First-principles data

monoclinic AgSn2Sb3 (space group Cc) by PET-OMat-S (machine-learned potential) => bulk modulus 37 GPa
cubic La3AlO (space group Pm-3m) by PET-OMAD-S (machine-learned potential) => shear modulus (Hill average) 24.11 GPa, Young's modulus (Hill average) 64.11 GPa, elastic constant C11 117.9 GPa, elastic constant C12 35.01 GPa, elastic constant C44 16.50 GPa, highest zone-centre vibration of the computed cell 344.2 cm⁻¹
orthorhombic K2GeAs2 (space group Ibam) by rev-vdW-DF2 => volume 31 Å³ per atom [measured: volume = 30.58 Å³/atom (diffraction)]
SrHfPt (space group P4/nmm) by SevenNet-l3i5 (machine-learned potential) => formation energy -0.7 eV per atom
trigonal Be2CdZnTe4 (space group P3m1) by GGA-PBEsol => static dielectric constant 10
tetragonal SrPdCl4 (space group I4/mcm) by HSE06 hybrid DFT => theoretical band gap 2.6 eV
orthorhombic Lu2S2BrI (space group Pmm2) by r²SCAN+D3(BJ) (remark: doubtful) => lowest optical phonon at the zone centre (negative if imaginary) 45.84 cm⁻¹
In2GaN3 (space group P-3m1), -1.5% uniaxial strain along [0001] by GGA-PBEsol => energy relative to the unstrained cell 2.929 meV/atom, uniaxial stress, positive in tension -5.229 GPa
Sr2CdI6 (space group P-31m) by mBEEF => hole mass (harmonic mean over directions) 1.006 m_e
trigonal ScAlN2 (space group P-3m1) by r2SCAN meta-GGA => elastic constant C33 559.1 GPa, elastic constant C44 165.6 GPa, Poisson's ratio (Hill average) 0.208, longitudinal speed of sound in a polycrystal 10.51 km/s, transverse speed of sound in a polycrystal 6.382 km/s, elastic Debye temperature 979.5 K
rhombohedral Sr2BiI (space group R-3m) by WC => volume 39 Å³ per atom
orthorhombic PbHfO3 (lead hafnate) (space group Ima2) by MACE-MPA-0 (machine-learned potential) => formation energy -2.7 eV per atom
Al5P3BiSb (space group R3m) by BLYP => formation energy -0.5 eV per atom
hexagonal Gd2O2S (space group P-3m1) by r2SCAN meta-GGA => volume 17 Å³ per atom [measured: volume = 17.12 Å³/atom (diffraction)]
Mg3HgTe4 (space group P-43m), at 6 GPa by r2SCAN meta-GGA => lattice constant a 6.233 Å, density 5.376 g/cm³, mean distance to the nearest neighbour 2.690 Å, shortest distance from Mg to its first shell of neighbours 2.680 Å, longest distance from Mg to its first shell of neighbours 2.680 Å, change in volume -11.37 %
tetragonal Cs2AlH5 (space group P4/mmm) by r²SCANh => theoretical smallest direct gap 3.679 eV
tetragonal VPd2Au (space group P4/mmm) by MS1 => density of states within about 0.2 eV of the Fermi level 0.873 states/eV per atom, mean Fermi velocity 4.093 10⁵ m/s
rhombohedral Hf2GaC (space group R3m) by r2SCAN meta-GGA => resistivity from phonons at 300 K (in the basal plane) 13.95 μΩ cm, resistivity from phonons at 300 K (along c) 115.8 μΩ cm, electron-phonon coupling constant λ 0.277, electrons' mean free path at 300 K 11.00 nm
tetragonal TaVWRu (space group P4mm), -4.5% uniaxial strain along [110] by GGA-PBEsol => density of states within about 0.2 eV of the Fermi level 0.505 states/eV per atom, mean Fermi velocity 3.443 10⁵ m/s, energy relative to the unstrained cell 26.48 meV/atom, uniaxial stress, positive in tension -12.38 GPa
triclinic As4S3O (space group P1), -1.5% biaxial strain in the (001) plane by r²SCAN+D3(BJ) => lowest optical phonon at the zone centre (negative if imaginary) 50.05 cm⁻¹
monoclinic C3ClN (space group P21/m) by rVV10 => formation energy 0.5 eV per atom
cubic Si3Sn (space group Pm-3m) by r2SCAN meta-GGA => mean Fermi velocity 11.21 10⁵ m/s, Drude plasma energy (mean over directions) 13.25 eV, resistivity times mean free path, ρλ (mean over directions) 4.719 10⁻¹⁶ Ω m²
In4SiGe3O14 (space group R-3m) by MACE-MPA-0 (machine-learned potential) => volume 11 Å³ per atom
Al2SnS (space group I-42d) by mTASK => theoretical band gap 1.8 eV